| Crystal | Space group | System | Method | Remark | Result | measured |
|---|---|---|---|---|---|---|
| Ni32Si32F | Cm | no spin | r2SCAN | - | cell volume per atom 12.0 Å3/atom | - |
| GaAlSb2 | P-4m2, no. 115 | - | HSE06 | - | theoretical minimum direct band gap 1.26 eV; theoretical energy gap including spin-orbit interaction 0.87 eV | - |
| PrBi2O4Cl | P4/mmm, no. 123 | - | vdW-DF-cx | - | cell volume per atom 17.3 Å3/atom | volume = 17.28 Å³/atom (diffraction) |
| Zr3Al3C5 | P6_3/mmc, no. 194 | interstitial fluorine | PBEsol | sensitive to the k-mesh | binding energy of a single interstitial F atom 1.07 eV | - |
| MgCuAg2 | I4/mmm | (114) surface | r2SCAN | - | γ_surf 1.12 J/m² | - |
| Na12Co4NbO4(CO3)4(PO4)3 | P1, no. 1 | - | r2SCAN+U | - | magnetization M 0.00 Bohr magnetons per atom | - |
| Ag2Ga2TeSe3 | C2, no. 5 | - | r2SCAN+rVV10 | - | magnetization M 0.00 Bohr magnetons per atom | - |
| BaAl4O7 | Pnma, no. 62 | - | an optimally tuned hybrid with spin-orbit coupling | - | theoretical band-gap energy 7.84 eV | - |
| LiScO2 | R-3m, no. 166 | (0001) facet | r2SCAN | - | ionisation energy 4.47 eV | - |
| AgBe35O36 | Cm, no. 8 | - | r2SCAN | - | heat of formation -2.84 eV/atom | - |
| K2Sn2O3 | I2_13, no. 199 | - | r2SCAN | - | heat of formation -1.59 eV/atom | - |
| ThAu2 | P6/mmm, no. 191 | - | r2SCAN | - | bulk modulus K 116 GPa | - |
| Th3RuTe2 | P4/mmm | - | r2SCAN+rVV10 | - | cell volume per atom 26.5 Å3/atom | - |
| Sb4Te2Se | R-3m, no. 166 | - | r2SCAN+rVV10 | - | G 20 GPa; modulus of elasticity 51 GPa | - |
| PaCoAs | P3m1, no. 156 | - | r2SCAN | - | theoretical band-gap energy 0.00 eV | - |
| CuC6O4N6H4 | P2_1/c, no. 14 | (010) facet | r2SCAN+rVV10 | - | ionisation energy 6.50 eV | - |